Computed values

1. Bi24IrSb7Se48 (Cm, no. 8): r2SCAN+rVV10 average volume per atom 29.1 Å³ per atom
2. CuGe12Si16P3 (P1): HSE06 with spin-orbit coupling where it matters, averaged at 300 K, over all directions HSE06 mean hole effective mass mh* 0.37 mₑ
3. Al3BC3 (P63/mmc, no. 194): r2SCAN+rVV10 average volume per atom 11.3 Å³ per atom
4. Zn2Sn2SbP3 (C2, no. 5): r2SCAN+rVV10 formation enthalpy -0.19 eV/atom
5. Ga2Te5 (I4/m): HSE06 calculated smallest valence-to-conduction band separation at the same k-point 1.69 eV, calculated SOC-corrected band gap 1.55 eV, density ρ 5.64 g/cm³, formation energy with respect to competing phases -5 meV/atom [expt.: density = 5.85 g/cm³ (tetragonal); Ga2Te5 (I4/m): smallest direct gap = 1.36 eV (film, optical absorption corrected for scattering)]
6. Ga4GeSb2Se (I-42m, no. 121), Ag_i defect: a hydrogen-like model (on r2SCAN's band mass) (remark: a hydrogen-like estimate) defect donor level below the conduction band edge 0.00 eV, energy separation between the deepest defect level and the nearest band edge 0.00 eV
7. Zn2BeO3 (Cmc21, no. 36): r2SCAN+rVV10 formation enthalpy -2.10 eV/atom
8. Nb8Ni2PdSb4 (I-42m, no. 121), He_i defect: r²SCAN E_bind (single He interstitial) -1.43 eV, V(host + one He atom) − V(host) 4.4 Å³, change in total cell magnetisation on addition of one helium atom 0.00 μ_B
9. MgNb2Ru3(0001) surface (P-3m1, no. 164), slab: large: r²SCAN adsorption energy E_ads of O at the r2SCAN level -1.525 eV
10. lead(II) arsenate (Pb3(AsO4)2) (P21/c, no. 14), (010) surface: G₀W₀@r2SCAN, with the vacuum from r2SCAN G0W0 ionization potential 7.85 eV, depth of the G0W0 quasiparticle conduction band edge below the vacuum level 2.46 eV
11. MnIr3 (P63/mmc, no. 194): r2SCAN, from the Fermi surface directionally averaged Drude plasma energy 3.12 eV
12. Y2InSn3 (Cmmm, no. 65): r2SCAN+rVV10 magnetic moment per atom 0.00 μ_B/atom
13. Zr5GaSn3(11-22) surface (P63/mcm, no. 193): PBEsol electron work function 4.02 eV
14. TlCu7In8S16 (P1, no. 1), NM calculation: r2SCANh calculated band-gap energy 1.02 eV
15. URh2Sn (Pnma, no. 62): r²SCAN surface energy γ of the lowest-energy face in its most stable termination 1.08 J/m^2
16. BaPd2Bi2 (P21/m, no. 11): r2SCAN+rVV10 (remark: another defect is cheaper) formation energy E_f of the most favorable swap defect between two different elements 1.74 eV
17. YRhSn(11-21) surface (P-62m, no. 189): r²SCAN specific surface energy 1.20 J/m^2
18. Au3(BN4O12)(NO2)4(NO3)12 (P-1, no. 2): HSE06+D3 magnetic moment per atom 0.00 μ_B/atom
19. ferberite (iron tungstate) (P2/c, no. 13), face: (0 1 0), u: Fe 0: r2SCAN+U with 0 eV on Fe O₂ evolution overvoltage 0.62 V, Gibbs free energy change for converting adsorbed OH to adsorbed O 1.85 eV, OH* binding free energy ΔG_OH 0.30 eV
20. Pt2CuAl (P4/mmm, no. 123): r²SCAN shear modulus μ 92 GPa, Young's modulus of elasticity 241 GPa
21. TiOsGe(101) surface (Ima2, no. 46): r²SCAN specific surface energy 1.88 J/m^2
22. Ti3C2N (Immm, no. 71): PBEsol formation enthalpy -1.28 eV/atom
23. Fe11Ti5O24(110) surface (P1, no. 1): r²SCAN (remark: may be polar) specific surface energy 0.94 J/m^2
24. inverse spinel magnesium indium oxide (Imma, no. 74): a fit to the RPA's screening (on r2SCAN's bands) reciprocal screening length 1.38 Å⁻¹
25. zinc silicate-IV, Cu_Zn defect: r2SCAN, against HSE06's band edges defect donor level below the conduction band edge 3.57 eV, acceptor level position above Ev 3.38 eV, energy separation between the deepest defect level and the nearest band edge 1.27 eV
26. CdAlBiTe (Pmn21, no. 31): r²SCAN shear modulus μ 19 GPa, Young's modulus of elasticity 50 GPa
27. Ti5Cr (Cmmm, no. 65): r²SCAN shear modulus μ 40 GPa, Young's modulus of elasticity 106 GPa
28. Pr2PdO4 (Cmce, no. 64): HSE06 (remark: 4f levels left out) calculated band-gap energy 1.44 eV
29. Hf6Fe16Si7 (Fm-3m): r²SCAN formation enthalpy -0.41 eV/atom
30. TaW (Cmmm), (010) surface: the study of adsorption in HSE06 (starting from r2SCAN's structures) energy of adsorption of CO from the Heyd–Scuseria–Ernzerhof (HSE06) functional -2.539 eV
31. Zr3TiGe4O12 (Pm, no. 6): r²SCAN density ρ 4.83 g/cm³, formation energy with respect to competing phases 191 meV/atom, E_coh per atom 6.12 eV/atom
32. Nb4AlGeC2 (P-6m2, no. 187), rich: C: r²SCAN γ (most stable face and termination, C-rich limit) 1.64 J/m^2, work function Φ for the most stable facet and termination at the C-rich limit 5.59 eV